Simulation summary

WC gives BeInAlTeSe3 in P1 (at 1.5 GPa) a computed minimum direct band gap of 1.215 eV.
TASK predicts that CuNa2LiO2 in I4/mmm, #139 has a computed minimum direct band gap of 3.108 eV.
hybrid DFT (HSE06) gives WSrCa2O6 in C2/m, #12 a computed minimum direct band gap of 4.457 eV, a Voigt–Reuss–Hill shear modulus of 45.67 GPa, a Young's modulus (Voigt–Reuss–Hill average) of 120.8 GPa, a ν (Hill average) of 0.323, a longitudinal wave speed cL in a polycrystal of 5.741 km s⁻¹ and a transverse elastic wave velocity in the polycrystal of 2.936 km s⁻¹.
rev-vdW-DF2 predicts that Sn3Ge3Se2Te4 in Cm, #8 (under 3 GPa) has a computed minimum direct band gap of 0.271 eV.
rVV10 predicts that SnAs4Se7 in P-3m1, #164 (remark: doubtful: the gap is so narrow that the bands may be crossed or inverted) has a computed minimum direct band gap of 0.129 eV.
RS-DDH gives BiSbTe2I2 in Pm a computed minimum direct band gap of 1.486 eV.
PBE0 gives AlIn2ScN4 in Amm2, #38 (under 4 GPa) a computed minimum direct band gap of 3.158 eV.
DFT-PBEsol gives SrO in P63/mmc a computed minimum direct band gap of 2.609 eV. In experiments on SrO (Fm-3m), the smallest direct gap is 5.79 eV (at X, at an unstated temperature, by optical measurements, on a single crystal).
hybrid DFT (HSE06) gives Ga4InP2Sb3 in I-4m2, #119 (lattice parameters set to InGa4P2As3 values) (remark: doubtful: a control may not isolate what it is meant to, or may not be quite as described) a computed minimum direct band gap of 0.965 eV.
hybrid DFT (HSE06) predicts that Zn4MgSe3Te2 in R3m, #160 (under biaxial strain of +1% in the (0001) plane) has a computed minimum direct band gap of 1.568 eV, a strain-induced change in total energy of 1.638 meV atom⁻¹ and a mean in-plane normal stress in the tension-positive convention of 0.987 GPa.
revTPSS predicts that AlGa2ScO6 in C2/m, #12 has a computed minimum direct band gap of 1.913 eV.
HSE06+D3(BJ) gives Ti2IClBr4 in Pm (on the lattice of Zr2IClBr4) a computed minimum direct band gap of 1.727 eV.